- NbAu (space group P4/mmm): mBEEF volume 16.9 Å³ per atom
- mercuric telluride (space group P6_3/mmc): LAK volume 31.6 Å³ per atom; vs observed: HgTe (F-43m): volume 33.85 Å³/atom (diffraction)
- InGa2AlP4 (space group Amm2): r²SCAN volume 21.6 Å³ per atom
- tungsten telluride (space group R3m): vdW-DF-cx volume 25.5 Å³ per atom